Simulation summary

Calculations on V5Cu intermetallic [Cmmm] with HISS yield a volume per atom of 13 Å³ per atom.
With DFT (PBEsol), we obtain for Ta2W2Nb [I4mm] a volume per atom of 17 Å³ per atom.
With HSE03, we obtain for Be3CdSeTe3 [Amm2] a volume per atom of 24 Å³ per atom.
With r2SCAN+SOC, we obtain for francium thallium indium chloride (Fr2TlIn3Cl6) [Amm2] (remark: doubtful: the cells may differ in a second way, such as a distortion that only some of them made, so their differences needn't come from the stated change) a volume per atom of 37 Å³ per atom.
Calculations on indium aluminum oxide (InAlO3) [R3m] (at 3 gigapascals) with DFT (PBEsol) yield a volume per atom of 11 Å³ per atom.
Experimentally, IrV (P4/mmm) has a volume of 13.79 Å³/atom (diffraction). Calculations on tetragonal IrV with rMS-RPBEl yield a volume per atom of 14 Å³ per atom.
Calculations on AlHI [Immm] with r2SCAN meta-GGA (remark: doubtful: it relaxed to a cell whose proportions differ from the given one's by over 8%) yield a volume per atom of 32 Å³ per atom.
With DFT (PBEsol), we obtain for hafnium vanadium nitride (HfV2N) [P4/nmm] a volume per atom of 13 Å³ per atom.
Calculations on Ca2SeF2 [P-3m1] with SCAN+rVV10 yield a volume per atom of 18 Å³ per atom.
With HSEsol, we obtain for Zn5Cu4 intermetallic [I4/mmm] (at 8 gigapascals) a volume per atom of 12 Å³ per atom.
Experimentally, ScCo3B2 (P6/mmm) has a volume of 10.23 Å³/atom (diffraction). Calculations on scandium cobalt boride (ScCo3B2) [P6/mmm] with r2SCAN meta-GGA yield a volume per atom of 10 Å³ per atom.
Calculations on LaInF6 [Fm-3m] (+2% biaxial strain in the (001) plane) with vdW-DF3-opt1 yield a volume per atom of 22 Å³ per atom.
With DFT (PBEsol), we obtain for lead zirconium hafnium oxide (Pb3Zr2HfO9) [P3m1] a volume per atom of 14 Å³ per atom.
With DFT (PBEsol), we obtain for ReMnSrBa2O8 [R3m] a volume per atom of 15 Å³ per atom.
Experimentally, unstrained ZnO (P63mc) has a volume of 11.90 Å³/atom (298 K, diffraction). Calculations on zinc oxide (ZnO) [R3m] (+1.5% uniaxial strain parallel to [0001]) with PBEsol+D3(BJ) yield a volume per atom of 12 Å³ per atom.
With r2SCAN meta-GGA, we obtain for Hf2CuPdAl2 [C2/m] a volume per atom of 16 Å³ per atom.